DFT results

| Compound | Symmetry | System | measured | Method | Remark | Calculated smallest direct gap [eV] |
|---|---|---|---|---|---|---|
| monoclinic Ge1 O6 Pb1 Si1 | #3 | - | - | HSE06@PBE | - | 3.365 |
| tetragonal O5 Sb1 Ta1 | #107 | - | - | PBEsol+U | - | 1.639 |
| BaZrO2 | R3m | - | - | LAK | - | 0.431 |
| monoclinic B3 O6 Sb1 | #5 | - | - | LDA | - | 4.237 |
| tetragonal Al1 Ba1 La1 O4 | #107 | with the lattice vectors of SrLaAlO4 | - | HSE06@PBE | - | 4.504 |
| tetragonal Cl1 Cs1 I2 Sr1 | #123 | - | - | HSE06@PBE | - | 5.005 |
| GeSb2SeTe3 | R3m | -1.5% uniaxial strain along [11-20] | - | rev-vdW-DF2 | doubtful: the gap is so narrow that the bands may be crossed or inverted | 0.133 |
| orthorhombic Cd1 Se1 Te1 Zn1 | #25 | -0.8% equibiaxial strain in (100) | - | BLYP+D3 | - | 0.647 |
| Zn2STe | P3m1 | - | - | RPBE+D3 | - | 0.515 |
| triclinic SiO2 (silica) | #1 | +1% equibiaxial strain in (001) | unstrained SiO2 (P42/mnm): optical gap = 8.75 eV (single crystal, 290 K, optical absorption threshold) | HSE06@PBE | - | 7.457 |
| cubic hafnium oxide | #225 | - | HfO2 (monoclinic, P21/c): smallest direct gap = 5.61 eV (powder, 300 K, diffuse reflectance) | GGA-PBE | - | 3.941 |
| tetragonal Cl1 F1 Li2 | #123 | - | - | r²SCANh | - | 8.114 |
| tetragonal Al1 Au2 Ga1 S4 | #82 | P = 3 GPa | - | GGA-PBE | - | 0.430 |
| Zn2SnGeO6 | R3 | - | - | LDA | - | 1.091 |
| CdSnO2 | P4mm | on the lattice of MgSnO2 | - | LDA | - | 0.894 |
| trigonal Cd4 S3 Se3 Zn2 | #156 | - | - | GGA-PBEsol | - | 0.658 |
| zabuyelite (lithium carbonate) | #15 | -0.75% equibiaxial strain in (100) | unstrained Li2CO3 (C2/c): optical gap = 7.5 eV (roughly, between 7.1 and 7.6 eV by the onset's assumed shape, at 295 K, by reflection electron energy loss spectroscopy) | HSE06@PBE | - | 7.377 |
| orthorhombic B5 N2 P3 | #44 | +1% equibiaxial strain in (010) | - | HSE06@PBE | - | 1.627 |
| rhombohedral Cd1 Li2 P2 Zn1 | #160 | [1-100] axis strained by -4.5%, remaining dimensions unchanged | - | GGA-PBEsol | - | 0.796 |
| GaAlAsSb | Pmm2 | - | - | optB88-vdW | doubtful: the gap is so narrow that the bands may be crossed or inverted | 0.199 |
| CdTe (cadmium telluride) | - | - | band gap = 1.45 eV (bulk) | LDA | - | 0.707 |
| monoclinic C1 O4 Si1 | #3 | - | - | RPBE | - | 6.764 |
| monoclinic Ge1 N8 Si4 Sn1 | #6 | +2.4% strain applied along the [100] axis | - | HSE06@PBE | - | 4.005 |
| monoclinic Nb1 O5 Ta1 | #6 | [100] axis strained by -2.25%, remaining dimensions unchanged | - | GW (G₀W₀@PBE) | - | 3.590 |
| tetragonal Ge1 Pt2 Si1 Ti2 | #115 | +1.6% equibiaxial strain in (001) | - | revPBE | - | 0.810 |
| NaAgLi2H8N4 | C2 | +1.2% uniaxial strain along [001] | - | GGA-PBEsol | - | 2.758 |
| tetragonal Sr2AlNbO6 (strontium aluminum niobate) | #123 | -0.8% equibiaxial strain in (001) | - | PBE0@PBE | - | 3.803 |
| rhombohedral Bi2 Ga1 O6 Sc1 | #146 | with the lattice vectors of ScBi2AlO6 | - | GGA-PBE | - | 3.176 |
| InGa2PAs2 | Imm2 | - | - | GW (G₀W₀@PBE) | - | 1.201 |
| orthorhombic Hf2 O8 Si1 Zr1 | #44 | - | - | GGA-PBE | - | 2.603 |
| trigonal Al1 N2 Y1 | #156 | - | - | GW (G₀W₀@PBE) | - | 3.404 |
| tetragonal Mg1 O6 Zn5 | #115 | +0.75% strain applied along the [100] axis | - | PBE0@PBE | - | 3.378 |